| crystal | symmetry | system | functional | result | experiment |
|---|---|---|---|---|---|
| CdSbO2F | P21/m | -0.5% biaxial strain in the (100) plane | HLE17 | calculated minimum direct band gap 3.262 eV | - |
| GeSi₃ | No. 10 | -1% (010) biaxial strain | HISS | calculated minimum direct band gap 0.964 eV; strain energy Es 3.055 meV atom⁻¹; mean in-plane normal stress in the tension-positive convention -2.423 GPa | - |
| Al₃AsGaP₃ | No. 25 | - | SCAN | calculated minimum direct band gap 1.843 eV | - |
| tetradymite (Bi2Te2S) | R-3m | +1.2% shear strain between [11-20] and [0001] | B3LYP | calculated minimum direct band gap 1.152 eV | unstrained Bi2Te2S (R-3m): band gap = 0.22 eV (polycrystal, from the Seebeck coefficient against temperature) |